DFT-r2SCAN gives Cu2SiS3 in Cmc21 (+2% uniaxial strain along [100], other dimensions held) a static εr of 10.
DFT-r2SCAN gives orthorhombic lanthanum orthotantalate (+2% uniaxial strain along [010], other dimensions held) a static εr of 50. In the lab, unstrained LaTaO4 (monoclinic P21/c) shows a static permittivity of 21.2 (ceramic, 300 K, infrared reflectivity fit).
DFT-r2SCAN predicts that Zn2AsBr in I-42d has a static εr of 14.
DFT-PBEsol predicts that BiSbGeO5 in Cm (+2.4% uniaxial strain along [001], other dimensions held) has a static εr of 41.
DFT-PBEsol predicts that LaSbO4 in C2/c (on the lattice of LaBiO4) has a static εr of 19.
DFT-r2SCAN predicts that ordered In0.75Al0.25P0.75As0.25 in Amm2 (+1.2% biaxial strain in the (010) plane) (remark: doubtful) has a static εr of 12.
DFT-PBEsol predicts that Na3AuSe2 in R-3c has a static εr of 9.
DFT-PBEsol gives Bi2ScAlO6 in R3 (+0.75% biaxial strain in the (0001) plane) a static εr of 48.
DFT-PBEsol gives Na2LaBiS4 in P2/m (+1.5% uniaxial strain along [100], other dimensions held) a static εr of 29.
DFT-PBEsol predicts that Mg2AgInSe4 in I-42m (remark: doubtful) has a static εr of 9.
DFT-r2SCAN predicts that thortveitite (scandium pyrosilicate) has a static εr of 10.
DFT-PBEsol gives Ca2MgBiAs in Cmc21 (remark: doubtful) a static εr of 21.
DFT-r2SCAN gives Sr3BPO3 in P63/mmc a static εr of 12.
DFT-PBEsol predicts that LaScIn2N4 in C2/m has a static εr of 82.
DFT-PBEsol gives ordered Rb2Se0.5Te0.5 in R-3m a static εr of 6.
DFT-r2SCAN gives ordered Mg0.8Zn0.2S0.6Se0.4 in R3m (+1% biaxial strain in the (0001) plane, other dimensions held) a static εr of 7.